TiMo2SnS8 (titanium molybdenum tin sulfide) (space group C2/m) (under uniaxial strain of +1.5% in the [100] direction) was studied in r²SCAN, where its density of states within about 0.4 eV of the Fermi energy equals 0.459 states/eV per atom.

Within r2SCAN+rVV10, Y3In3AlGaN8 (space group Cm) (+2.4% uniaxial strain along [001]) is found to have a conduction-band effective mass of 0.20 m_0.

Cs2HgTe2 (space group Pbam) was studied in PBE+D3(BJ) (remark: doubtful), where its directionally averaged hole effective mass (harmonic mean) equals 1.944 m_0.

Within PBE, SnGe9Si6 (space group P3m1) ((0001) biaxial strain, ε = +2.4%) is found to have a strain energy of 13.09 meV per atom and a ⟨σ_∥⟩ (tension positive) of 3.627 GPa.

intermetallic Cu3Al2 (space group C2/m) ((001) biaxial strain, ε = +1%) was studied in RPBE, where its density of states within about 0.2 eV of the Fermi energy equals 0.206 states/eV per atom, its strain energy equals 0.870 meV per atom and its ⟨σ_∥⟩ (tension positive) equals 1.026 GPa.

A 2D form of ZrSnSe4 (zirconium tin selenide) (lattice parameters set to ZrTiSe4 values) was studied in PBE+SOC, where its density of states within about 0.2 eV of the Fermi energy equals 0.180 states/eV per atom.

Within PBE, FeCo9 (space group P-6m2) (at 4.5 GPa) is found to have a change in cell volume of -2.087 %.

Within LDA, Al3AsSb2 (space group P3m1) is found to have a lowest zone-center optical phonon frequency (negative if imaginary) of 48.21 1/cm.

tausonite (strontium titanate) ((001) biaxial strain, ε = +1%) was studied in PET-OMAD-S (machine-learned potential), where its average volume per atom equals 11.9 Å3/atom. Measurements on unstrained SrTiO3 (Pm-3m) find a volume of 11.91 Å³/atom (diffraction).

TiPtSi2 (space group Pmn21) was studied in r²SCAN, where its density of states within about 0.2 eV of the Fermi energy equals 0.396 states/eV per atom.

MgZnSe2 (magnesium zinc selenide) (space group R-3m) was studied in LDA (remark: doubtful), where its directionally averaged hole effective mass (harmonic mean) equals 0.534 m_0.

LiNbO2 (lithium niobite) (space group P6_3/mmc) ((0001) biaxial strain, ε = +0.5%) was studied in PBE, where its ε_s equals 16.3.